Calculated properties

LiSr2NS (P4/mmm)
functional: MN12-SX
calculated band-gap energy: 1.08 eV

As2 Ga3 In1 P2 (Amm2)
functional: SevenNet-0 (machine-learned potential)
lowest q = 0 optical phonon frequency ν_opt (minus sign if imaginary): 62.65 cm-1

Hf3NbC2N2 (P4mm)
functional: BEEF-vdW
formation enthalpy: -1.20 eV atom⁻¹

ordered GaP0.25As0.75 (I-42m)
functional: PET-OMAD-S (machine-learned potential)
volume per atom: 22.0 Å³ per atom

L12 TiPd3 (Pm-3m), +3% [111] uniaxial strain
functional: AM05
volume per atom: 14.6 Å³ per atom
observed: unstrained TiPd3 (Pm-3m): volume = 13.94 Å³/atom (diffraction)

Cl3 Na1 Ni1 (R-3)
functional: PBEsol+U+SOC
largest local magnetic moment (spin contribution): 1.688 μ_B
largest single-atom μ_orb (magnitude): 0.182 μ_B

Cu1 F1 Se1 Sr1 (P4/nmm), -1% [110] uniaxial strain
functional: HISS
lowest q = 0 optical phonon frequency ν_opt (minus sign if imaginary): 66.39 cm-1

Au1 Ga2 Sr1 Zn1 (I-4m2)
functional: vdW-DF-cx
volume per atom: 20.5 Å³ per atom

VMoN (P4/nmm)
functional: r²SCAN+SOC
volume per atom: 11.0 Å³ per atom

Cd2 Cu4 Ge1 S8 Si1 (Pm)
functional: GGA-PBEsol
remark: doubtful
mean high-frequency relative permittivity: 8.605
n∞ (orientational average): 2.933

Hf1 Pt3 S3 Se5 (Pm)
functional: r²SCAN+D3(BJ)
crystallographic density Dx: 7.988 g/cm^3
mean NN distance: 2.459 angstrom
lattice parameter a: 6.228 angstrom
lattice parameter b: 3.658 angstrom
cell parameter along the c axis: 11.45 angstrom
β (conventional cell): 91.13 °

GaAl3PBi3 (Cm)
functional: HSE
calculated band-gap energy: 0.00 eV

Ba1 Nb4 O12 Sr1 (P2/m)
functional: PBE0-1/3
bulk modulus B: 130 GPa

Ag2 Ba1 Mg1 Pd2 (P-3m1)
functional: rSCAN
D(E) averaged from about 0.2 eV below to about 0.2 eV above EF: 0.385 states/eV per atom

Hf1 N4 Ti2 Zr1 (I4/mmm)
functional: N12
D(E) averaged from about 0.2 eV below to about 0.2 eV above EF: 0.414 states/eV per atom

N4 Nb1 Ti3 (I4/mmm)
functional: HSE
volume per atom: 9.6 Å³ per atom

CTAS (Ca3Al3Si2TaO14)
functional: LDA
remark: doubtful
hole effective mass (harmonic mean over directions): 2.977 m₀

CaYCuSi (F-43m)
functional: PET-OMat-S (machine-learned potential)
remark: without LO-TO splitting
highest-frequency Γ mode without LO–TO splitting: 234 cm-1

Be2HgZnTe4 (Pmm2)
functional: PET-OMAD-S (machine-learned potential)
bulk modulus B: 51 GPa

paramontroseite VO2 (Pnma)
functional: r²SCAN
D(E) averaged from about 0.4 eV below to about 0.4 eV above EF: 0.415 states/eV per atom
DOS spin polarization near EF: 99.93 %
largest local magnetic moment (spin contribution): 0.921 μ_B

Ga1 Ru1 Y1 (P-62m), constrained to the ScRuGa lattice
functional: r²SCAN
mean NN distance: 2.613 angstrom
average Y-site bond length (13 nearest neighbors): 2.940 angstrom

Se1 Ti1 (P63/mmc), -1% [0001] uniaxial strain
functional: r²SCAN
lowest q = 0 optical phonon frequency ν_opt (minus sign if imaginary): 172.2 cm-1

Sc1 Sn1 Zr4 (Cmmm)
functional: r²SCAN
volume per atom: 22.9 Å³ per atom

Ag2 Mo3 O16 Te3 (C2)
functional: HSE
calculated lowest direct bandgap: 3.392 eV
observed: band gap = 2.85 eV

ScHf3Zr2 (P-62m)
functional: r²SCAN
formation enthalpy: -0.01 eV atom⁻¹

Au2 K2 S3 Se1 (Amm2)
functional: r²SCAN
electron band mass: 0.67 m₀

Ru2 Ti1 Y1 (P4/mmm)
functional: LDA
remark: without LO-TO splitting
highest-frequency Γ mode without LO–TO splitting: 311 cm-1

Mg4 S4 Te1 Zn1 (Imm2)
functional: GGA-PBEsol
calculated lowest direct bandgap: 1.627 eV

Ni1 P1 Zn1 (I4/mmm)
functional: PET-OMat-S (machine-learned potential)
formation enthalpy: -0.33 eV atom⁻¹

ZnV2Ga4 (I4/mmm)
functional: PBEsol+SOC
D(E) averaged from about 0.2 eV below to about 0.2 eV above EF: 0.487 states/eV per atom

Al1 Hf1 In1 Nb1 (P4mm)
functional: PET-OMat-S (machine-learned potential)
remark: without LO-TO splitting
highest-frequency Γ mode without LO–TO splitting: 323 cm-1

Mg3 S1 Te2 (P-3m1), +2% isotropic strain within the (10-10) plane
functional: HSE
lowest q = 0 optical phonon frequency ν_opt (minus sign if imaginary): 35.62 cm-1